yttrium tantalate in Cmc2$_{1}$ by SevenNet-l3i5 (machine-learned potential) -> atomic volume 14 Å³ per atom; vs experiment: YTaO4 (P2/c): volume = 12.21 Å³/atom (diffraction)